normal spinel Mg2SnO4 / DFT (r2SCAN) / volume per atom 11.2 Å3/atom
Sc2RuIn (P4/mmm) / DFT (r2SCAN) / volume per atom 19.3 Å3/atom; vs experiment: volume = 19.23 Å³/atom (293 K, diffraction)
CoGeAs (P21/c) / DFT (r2SCAN) / volume per atom 15.1 Å3/atom
SnSb3 (R-3m) / DFT (r2SCAN) / volume per atom 30.9 Å3/atom
Ag2InF6 (P42/mnm) / hybrid DFT (HSE06) / volume per atom 15.4 Å3/atom
BaHoAgS3 (C2/m) / hybrid DFT (HSE06) / volume per atom 24.6 Å3/atom
Tb8Cu3Te16 (P1) / r2SCAN+rVV10 / volume per atom 28.4 Å3/atom
hcp Mo / DFT (r2SCAN) / volume per atom 16.0 Å3/atom; vs experiment: Mo (Im-3m): volume = 15.59 Å³/atom (diffraction)
MgIn (P4/mmm) / r2SCAN+rVV10 / volume per atom 22.4 Å3/atom; vs experiment: volume = 23.03 Å³/atom (diffraction)
Rb2Hg3Se4 (Ibam) / r2SCAN+rVV10 / volume per atom 30.3 Å3/atom
MgV4O10 (P-1) / r2SCAN+U / volume per atom 12.6 Å3/atom
CeCu3Al2 (Cmmm) / DFT (r2SCAN) / volume per atom 16.3 Å3/atom
Mn2Co3Ga (Cmmm) / DFT (r2SCAN) / volume per atom 11.5 Å3/atom
orthorhombic YNiO3 / DFT (r2SCAN) / volume per atom 10.5 Å3/atom
Pd3Pt4Zn (C2/m) / DFT (r2SCAN) / volume per atom 14.9 Å3/atom
Nb3V (Fm-3m) / DFT (r2SCAN) / volume per atom 17.2 Å3/atom